Calculated properties

DFT-HSE06 predicts that W3MoSe4Te4 [Pmm2, orthorhombic] has a calculated band gap of 1.14 eV.
r2SCAN0 predicts that SnSiO4 [P2_1, monoclinic] has a calculated band gap of 6.09 eV.
vdW-DF2 predicts that mercury indium sulfide (Hg3In2S6) [P3m1, trigonal] (+2% [11-20] uniaxial strain) has a calculated band gap of 0.00 eV.
HSE06@PBE gives In4Ga4SSe7 [Pm, monoclinic] a calculated band gap of 1.13 eV.
DFT-HSE06 predicts that lead titanium oxide (PbTiO3) [Pm-3m, cubic] (at the lattice parameters of PbHfO3) has a calculated band gap of 2.82 eV.
DFT (LDA) predicts that Pt3TeSSe4 [Cm, monoclinic] (at 3 GPa) has a calculated band gap of 0.00 eV.
PBEsol+D3 gives the Ag-Cu-In compound AgCu2In [Cmmm, orthorhombic] (at the lattice parameters of AgCu2Al) a calculated band gap of 0.00 eV.
AM05 gives SiSn [I-4m2, tetragonal] (at 2 GPa) a calculated band gap of 0.00 eV.
PW91 predicts that cadmium manganese telluride (CdMnTe2) [Cmmm, orthorhombic] has a calculated band gap of 0.00 eV. Experiment gives CdMnTe2 (alloy, F-43m) a band gap of 2.2 eV (293 K, optical absorption edge).
GW (G0W0@PBEsol) gives HfZrO4 [P-4m2] (+1.6% uniaxial strain along [001]) a calculated band gap of 6.01 eV.
DFT (LDA) predicts that tungsten molybdenum vanadium telluride (WMo2VTe8) [Pm, monoclinic] (biaxial ε_∥ = +1.2%, (001) plane) has a calculated band gap of 0.00 eV.
HSE06@PBE gives magnesium cadmium zinc selenide (MgCdZn2Se4) [Pm, monoclinic] (at the lattice parameters of MgCdZn2S4) a calculated band gap of 2.68 eV.
PBE+U predicts that ZnSiP2 [Ama2, orthorhombic] has a calculated band gap of 0.00 eV. When ZnSiP2 (chalcopyrite, I-42d) is measured, the band gap is 2.1 eV.
DFT-PBEsol gives iron niobium selenide (FeNbSe4) [P2/m, monoclinic] a calculated band gap of 0.00 eV.
DFT-PBE predicts that the Fe-Ga compound FeGa3 [P4_2/mnm, tetragonal] has a calculated band gap of 0.45 eV.
PW91 predicts that barium lanthanum iridium oxide (Ba2LaIrO6) [Fm-3m, cubic] has a calculated band gap of 0.00 eV.
PBE0@PBE gives SnSiO3 [R-3, rhombohedral] a calculated band gap of 3.15 eV.
DFT-PBEsol predicts that Ca3SiO [Imma, orthorhombic] has a calculated band gap of 0.00 eV. In the lab, Ca3SiO (Imma) shows a band gap of 0.87 eV (powder, diffuse reflectance).
HSE06@PBE predicts that SnGeO4 [F-43m, cubic] has a calculated band gap of 3.67 eV.
TPSS gives bismuth scandium oxide (BiScO3) [R3m, rhombohedral] a calculated band gap of 2.99 eV.
PBE0@PBE gives MgCdZn2Si2O8 [C2, monoclinic] (biaxial ε_∥ = -1.5%, (010) plane) a calculated band gap of 5.14 eV.
HSE06@PBE predicts that a sheet of Ga6Te3SeS2 has a calculated band gap of 2.07 eV.
vdW-DF2 predicts that scandium indium aluminum nitride (Sc4InAlN6) [Cm, monoclinic] has a calculated band gap of 1.06 eV.
DFT-r2SCAN gives scandium yttrium oxide (ScYO3) [R3c, rhombohedral] a calculated band gap of 5.13 eV. Experiment gives ScYO3 (phase not stated) a band gap of 5.8 eV (film, co-sputtered on Ge).
DFT (LDA) predicts that GeO2 [I4/mmm, tetragonal] has a calculated band gap of 2.68 eV. Measurements on GeO2 (rutile, P42/mnm) find a band gap of 4.6 eV.
DFT-HSE06 gives B1 ScN ([001], [110] shear strain component = +1.5%) a calculated band gap of 0.88 eV. Measurements on unstrained ScN (rock salt, Fm-3m) find a band gap of 1.2 eV (ARPES).
DFT-PBEsol predicts that ZrSi2O6 [C222, orthorhombic] (at 4.5 GPa) has a calculated band gap of 5.10 eV.
HSE06@PBE gives Sn3SiO8 [R-3, rhombohedral] (biaxial ε_∥ = +3%, (10-10) plane) a calculated band gap of 1.87 eV.
PBE+D3(BJ) gives tantalum ruthenium sulfide (Ta4RuS8) [P-3m1, trigonal] (biaxial ε_∥ = +1.5%, (0001) plane) a calculated band gap of 0.00 eV.
HSE06@PBE gives GeSi7C8 [P3m1, trigonal] (-0.75% [0001] uniaxial strain) a calculated band gap of 2.94 eV.
HSE06@PBE predicts that SrPbPI [Pmm2, orthorhombic] has a calculated band gap of 0.60 eV.
GW (G0W0@PBE) predicts that Al2PAs [P3m1, trigonal] (-2% [0001] uniaxial strain) has a calculated band gap of 2.36 eV.